formula & symmetry & case & theory & remark & result & lab value \\
\hline
Ba2AuP (barium gold phosphide) & Fm-3m & (110) face, 11.0-Å-thick slab & hybrid DFT (HSE06) & - & calculated energy gap 1.0 eV & - \\
Cs3K2LiBi2 & R-3m & - & rev-vdW-DF2 & - & Voigt–Reuss–Hill shear modulus 6.18 GPa; isotropic Young's modulus in the Voigt–Reuss–Hill (VRH) scheme 15.59 GPa; C11 23.46 GPa; C12 7.29 GPa; C13 2.27 GPa; C33 27.00 GPa & - \\
W-Ru-Co compound WRuCo2 & P4/mmm & - & hybrid DFT (HSE06) & - & N(E) within ~0.4 eV of EF 0.306 states/eV per atom & - \\
Ca2CuO3 (calcium copper oxide) & Immm & Te(Cu) center, 1/5 substitution & DFT-PBEsol & - & substitution energy E_sub 1.2 eV & - \\
Ru-Rh-Co-Al compound RuRhCoAl3 & P3m1 & - & r²SCAN+rVV10 & - & calculated energy gap 0.0 eV & - \\
Pb4Cd2SnTe7 (lead cadmium tin telluride) & Cm & Ag(Pb) center (site 2 of 4), 1/12 substitution & hybrid DFT (HSE06) & - & substitution energy E_sub 1.1 eV & - \\
MnNi4Si4Ge2 & C2 & - & DFT (r2SCAN) & - & net magnetic moment μ 0.4 μB/atom & - \\
BaAgSbSe3 & P21/m & (010) surface, 8.5 Å film & hybrid DFT (HSE06) & - & ionization potential 4.8 eV & - \\
Mg-Hf-In compound Mg3HfIn4 & C2/m & Zn(Mg) center (next to 4 Hf and 8 In), 1/12 substitution & hybrid DFT (HSE06) & - & N(E) within ~0.4 eV of EF 0.395 states/eV per atom & - \\
Y-Cu-Ga compound YCu3Ga2 & P6_3/mmc & V(Cu)[0] center (12-fold site), pure-element reservoirs, 36-atom supercell & r²SCAN+SOC & - & E_f 1.3 eV & - \\
Cr-Al compound CrAl & - & film with its surfaces parallel to the (110) planes, thickness ≈ 11 Å, Ga substituted for the outermost Al & PBEsol+DMFT & - & max. long-lived d moment (PM state) 3.145 μB; largest instantaneous d-electron local moment 3.496 μB & - \\
hexagonal Ti5Si3 & - & Ag(Si) center, 1/12 substitution & DFT-PBEsol & - & N(E) within ~0.4 eV of EF 0.768 states/eV per atom & - \\
LiNbO2 & R3m & (11-20) surface, 5.8 Å film & DFT-PBEsol & - & E_vac − E_CBM 3.0 eV & - \\
Mg-Rh-Ni-In compound MgRhNiIn & F-43m & V(Mg)[0] center, cell size N_atoms = 32 & DFT (r2SCAN) & - & N(E) within ~0.4 eV of EF 0.404 states/eV per atom & - \\
Sr2SnO4 (strontium tin oxide) & Cmce & W(Sn) center, 1/4 substitution & AM05 & - & total spin magnetic moment of the cell 1.945 μB; maximum local spin moment 1.441 μB & - \\
Ir-Co-Rh compound Ir2Co3Rh & Pmm2 & - & DFT-PBEsol & - & a 2.629 Å; lattice parameter b 3.611 Å; lattice constant c 7.737 Å; ρ_calc 15.02 g/cm3; average nearest-neighbor distance 2.509 Å; mean separation ⟨d⟩ between rhodium and its 12 closest neighbors 2.577 Å & - \\
RhO2 (rhodium oxide) & Pa-3 & (110) face, 5.1-Å-thick slab & DFT (r2SCAN) & - & vacuum work function 5.8 eV & - \\
Ta-Ru-Co compound Ta2Ru5Co & P4/mmm & - & mBEEF & doubtful: it includes the strain energy of another functional's geometry & E_f -0.2 eV per atom & - \\
NiBiTe (nickel bismuth telluride) & Pmn2_1 & - & PBEsol+DMFT & - & max. long-lived d moment (PM state) 0.102 μB; largest instantaneous d-electron local moment 0.984 μB; mass enhancement m*/m 1.219 & - \\
Hf3TiP4 & - & (11-20) film, about 7 Å thick, with Sb for the outermost P & vdW-DF3-opt2 & - & N(E) within ~0.2 eV of EF 0.674 states/eV per atom & - \\
Sc-Rh-In compound Sc3Rh2In3 & P-62m & Al(In) center, 1/9 substitution & rev-vdW-DF2 & - & N(E) within ~0.4 eV of EF 0.639 states/eV per atom & - \\
PtPd3Al3Ge (platinum palladium aluminum germanide) & R3 & V(Pt)[0] center, pure-element reservoirs, 32-atom supercell & DFT-PBEsol & - & E_f 2.2 eV & - \\
Ti5In2Bi & I4/mmm & - & vdW-DF3-opt2 & - & calculated energy gap 0.0 eV & - \\
Ti-V-Mo compound Ti4VMo & Amm2 & - & DFT (r2SCAN) & doubtful: the cell and its end members may not have kept one structure & V5Mo–Ti5Mo mixing energy (Cmmm endmembers as reference) 70.46 meV/atom & - \\
(100) K3H2F surface & Immm & 3.9-Å-thick slab & hybrid DFT (HSE06) & - & calculated energy gap 3.7 eV & - \\
Ag-Cu-In compound Ag7Cu2In3 & Pm & Cd(In) center (12-fold site), 1/9 substitution & DFT-PBEsol & - & substitution energy E_sub 0.0 eV & - \\
Mn-Co-Ga compound MnCoGa2 & I4/mmm & Cd(Ga) center, 1/16 substitution & DFT (r2SCAN) & doubtful: it relaxed to a cell whose proportions differ from the given one's by over 8% & substitution energy E_sub 1.1 eV & - \\
HfCoSi (hafnium cobalt silicide) & P4/nmm & (100) face, 9.2-Å-thick slab & HISS & - & vacuum work function 3.9 eV & - \\
Mg3Ge2 & P43212 & Si substituting for Ge, 1 in 16 & DFT (LDA) & doubtful: it includes the strain energy of another functional's geometry & substitution energy E_sub 0.4 eV & - \\
In3GaAl2N6 & C2 & - & PET-OMat-S+D3(BJ) (machine-learned potential) & without LO-TO splitting & highest optical phonon frequency at Γ 689 1/cm & - \\
Al2O3 & P63/mmc & - & SevenNet-0 (machine-learned potential) & - & V/N 9 Å^3/atom & Al2O3 (R-3c): volume = 8.49 Å³/atom (298 K, diffraction) \\
Au-Cu compound Au2Cu & I4/mmm & (001) face, 21.9-Å-thick slab & hybrid DFT (HSE06) & - & N(E) within ~0.2 eV of EF 0.249 states/eV per atom & - \\